DFT (PBEsol) predicts that zirconium titanium nitride (Zr3Ti4N7) in C2/m has an atomic volume of 10.4 Å3/atom.
In the lab, ScAlO3 (Pnma) shows a volume of 9.30 Å³/atom (283 K, diffraction). DFT (PBEsol) predicts that scandium aluminum oxide (ScAlO3) in R32 has an atomic volume of 10.0 Å3/atom.
PBE+D3(BJ) gives WVS3Te in P3m1 an atomic volume of 18.4 Å3/atom.
PET-OMAD-S (machine-learned potential) gives tungsten molybdenum nitride (W3Mo5N8) in P-3m1 an atomic volume of 9.9 Å3/atom.